Simulation summary

PBE predicts that GeSiO4 [C2221] (remark: doubtful: it includes the strain energy of another functional's geometry) has a formation energy of -2.07 eV/atom.
PET-MAD-S 1.6 (machine-learned potential) predicts that zinc blende CdS has a shear modulus (Hill average) of 14.44 GPa, a Young's modulus (Hill average) of 40.12 GPa, an elastic constant C11 of 70.24 GPa, an elastic constant C12 of 55.68 GPa, an elastic constant C44 of 22.77 GPa and a Poisson's ratio (Hill average) of 0.390. In the lab, CdS (P63mc) shows a Poisson's ratio of 0.364 (isotropic average of measured elastic constants). In the lab, CdS (hexagonal, P63mc) shows a shear modulus of 15 GPa (polycrystal, 293 K) and a Young's modulus of 42 GPa (polycrystal, 293 K).